Computed values

1. Ge2Se4Si (P2_1/c): r2SCAN and r2SCAN+rVV10 static dielectric constant 21.4
2. BiP2S6Tl (P2_1): r2SCAN meta-GGA static dielectric constant 21.4
3. BaGeSe2 (Pmc21): r2SCAN and r2SCAN+rVV10 static dielectric constant 19.0
4. graftonite-type manganese(II) phosphate: r2SCAN+U and HSE06 static dielectric constant 10.4
5. CoF6Mg (P-31c): r2SCAN+U and HSE06 static dielectric constant 5.5
6. ordered Ba0.25Sr0.75O (Cmmm): r2SCAN meta-GGA static dielectric constant 23.8
7. chalcopyrite copper indium sulfide (I-42d): r2SCAN meta-GGA static dielectric constant 12.1; vs experiment: static permittivity = 10.2 (4.2 K, exciton series in photoluminescence)
8. CrO8P2 (C2/c): r2SCAN+U and HSE06 static dielectric constant 9.5
9. CsYP2O7 (P21/c): r2SCAN meta-GGA static dielectric constant 7.0
10. Bi6Cr2O15 (Ccc2): r2SCAN meta-GGA static dielectric constant 22.0
11. barium telluride (Pm-3m): r2SCAN and r2SCAN+rVV10 static dielectric constant 22.8
12. C16H12CoN8 (P-1): r2SCAN+rVV10 and HSE06 static dielectric constant 3.9
13. CaCu3Fe2O12Sb2 (Pn-3): r2SCAN+U and HSE06 static dielectric constant 18.0
14. FeSbS (P21/c): r2SCAN meta-GGA static dielectric constant 33.8
15. Cu2O (Cmcm): r2SCAN meta-GGA static dielectric constant 8.8; vs experiment: Cu2O (Pn-3m): static permittivity = 7.54
16. MoO3 (Pc): r2SCAN and r2SCAN+rVV10 static dielectric constant 31.7; vs experiment: MoO3 (phase not stated): static permittivity = 12 (77 K, at 10 kHz)